According to DFT-PBE, Cd5SeTe4 (C2/m) has a formation energy per atom of -0.32 eV atom⁻¹.
According to DFT-PBEsol, NbZr3O8 (P-4m2) (-2% biaxial strain in the (001) plane) has an a of 3.501 Å, a lattice parameter c of 10.34 Å, a calculated density of 6.476 g/cm3, a mean nearest-neighbor separation of 2.047 Å, a min. O–1NN distance of 2.023 Å and a first-shell O bond distance (max.) of 2.620 Å.
According to DFT-PBE, zinc-blende AlAs (F-43m) (-1% biaxial strain in the (001) plane) has a calculated band gap of 1.42 eV. In experiments on unstrained AlAs (F-43m), the band gap is 2.16 eV (298 K).
At the PET-MAD-S 1.6 (machine-learned potential) level, Ti4HfCN4 (R3m) (-2% uniaxial strain along [11-20]) shows an E_strain of 4.969 meV/atom and a σ (uniaxial, tension positive) of -7.884 GPa.
At the PET-OMAD-S (machine-learned potential) level, CsCl-type PdMg shows an average volume per atom of 15.5 Å^3/atom. In the lab, PdMg (Pm-3m) shows a volume of 15.19 Å³/atom (diffraction).
At the DFT (r2SCAN) level, La2IrIn8 (P4/mmm) (+1.2% (001) biaxial strain) shows a D(E) averaged from about 0.4 eV below to about 0.4 eV above EF of 0.392 states/eV per atom, an E_strain of 3.063 meV/atom and an average in-plane stress (σxx + σyy)/2 (tensile > 0) of 1.529 GPa.
At the DFT-PBEsol level, Mg3Pd3As4 (P-43m) shows an average volume per atom of 20.8 Å^3/atom.
At the MACE-MPA-0 (machine-learned potential) level, yttrium orthoaluminate (YAlO3) (R32) (remark: without LO-TO splitting) shows a maximum zone-center phonon frequency (no LO-TO splitting) of 676 1/cm.
At the DFT-PBE level, Ni2NH (P-4m2) (at 4 GPa) shows an average volume per atom of 8.2 Å^3/atom.
According to PET-OMat-S (machine-learned potential), Ag2ClBr (R-3m) (-3% (0001) biaxial strain) has an average volume per atom of 23.0 Å^3/atom.
At the PET-OMAD-S (machine-learned potential) level, RbInH4 (I-4m2) shows a formation energy per atom of -0.03 eV atom⁻¹.
According to DFT-PBEsol, PtCuSn2 (P-3m1) has an a of 4.128 Å, a lattice parameter c of 5.210 Å, a calculated density of 10.71 g/cm3, a mean nearest-neighbor separation of 2.658 Å, a min. Cu–1NN distance of 2.605 Å and a first-shell Cu bond distance (max.) of 2.711 Å.
According to revPBE+D3, Sn4Ge9Si3 (P3m1) (uniaxially strained by +1.5% along [0001]) (remark: doubtful: the gap is so narrow that the bands may be crossed or inverted) has a calculated Eg^dir of 0.106 eV.
According to DFT-PBEsol, Rh5B4 (P63/mmc) (-1.2% (10-10) biaxial strain) has a calculated band gap of 0.00 eV.
At the WC level, NaCl-type tin monoselenide shows a bulk modulus K of 55 GPa. In experiments on SnSe (GeS-type orthorhombic (Phase I), Pnma), the bulk modulus is 39.8 GPa (powder, 300 K, EOS fit to synchrotron XRD P-V data).
According to DFT-PBE, Nb3W2Mo (P3m1) (+0.8% uniaxial strain along [11-20]) has a mean strain normal to the load axis of -0.283 %.